Crystal & Space group & Case & Method & Remark & Computed band gap [eV] & lab value \\
\hline
cristobalite-type boron arsenate & I$\bar{4}$ & - & PBE & doubtful & 4.45 & - \\
niobium phosphide (NbP) & I4$_1$md & at 2.5 gigapascals & HSE06 & doubtful: the step to a band edge, which was taken from another method's bands, may not hold here & 0.00 & NbP (non-centrosymmetric tetragonal, I41md) at ambient pressure: band gap 0 eV (metallic, no gap) \\